DFT results

We ran DFT (r2SCAN) on TaVSn2 intermetallic (I4mm, #107) (at 3 GPa) (remark: without LO-TO splitting) and found that its top zone-centre optical mode is 230 cm⁻¹.

We ran PET-MAD-S 1.6 (machine-learned potential) on Ga3In2N4Sb (Imm2) (remark: without LO-TO splitting) and found that its top zone-centre optical mode is 663 cm⁻¹.

When SnGe3C6 (I-4m2, #119) is calculated with GFN1-xTB (tight binding) (remark: without LO-TO splitting), the top zone-centre optical mode is 906 cm⁻¹.

We ran DFT (PBEsol) on Sn2NbSr2BaO9 (P3m1, #156) (remark: without LO-TO splitting) and found that its top zone-centre optical mode is 626 cm⁻¹.

We ran DFT (r2SCAN) on the magnesium mercury zinc sulfide Mg2HgZn2S5 (I-4m2, #119) (at 1.5 GPa) (remark: without LO-TO splitting) and found that its top zone-centre optical mode is 404 cm⁻¹.

We ran PET-MAD-S 1.6 (machine-learned potential) on Cu2CdSnTe4 (I-42m) (+1.5% uniaxial strain along [100]) (remark: without LO-TO splitting) and found that its top zone-centre optical mode is 180 cm⁻¹. Experimentally, unstrained Cu2CdSnTe4 (I-42m) has a highest zone-centre phonon of 196 cm⁻¹ (powder, Raman).

We ran DFT (PBEsol) on MgRh2Al intermetallic (P4/mmm, #123) (remark: without LO-TO splitting) and found that its top zone-centre optical mode is 365 cm⁻¹.

When Cu2B2S3Se (C2) (-2% biaxial strain in the (001) plane) is calculated with DFT (r2SCAN) (remark: without LO-TO splitting), the top zone-centre optical mode is 672 cm⁻¹.

When C5Sb4 (R3c, #161) is calculated with r2SCAN+D3(BJ) (remark: without LO-TO splitting), the top zone-centre optical mode is 1189 cm⁻¹.

When 1T-VSe2 (-0.8% biaxial strain in the (0001) plane) is calculated with DFT-LDA (remark: doubtful; without LO-TO splitting), the top zone-centre optical mode is 371 cm⁻¹.

We ran DFT (PBEsol) on SiGe (P6_3mc, #186) (+1% biaxial strain in the (10-10) plane, other dimensions held) (remark: without LO-TO splitting) and found that its top zone-centre optical mode is 399 cm⁻¹. In experiments on Si0.5Ge0.5 (diamond-type random alloy, Fd-3m), the highest zone-centre phonon is 490 cm⁻¹ (film, 300 K, Raman scattering).

When SnGeO2 (P4/nmm, #129) is calculated with rVV10 (remark: without LO-TO splitting), the top zone-centre optical mode is 506 cm⁻¹.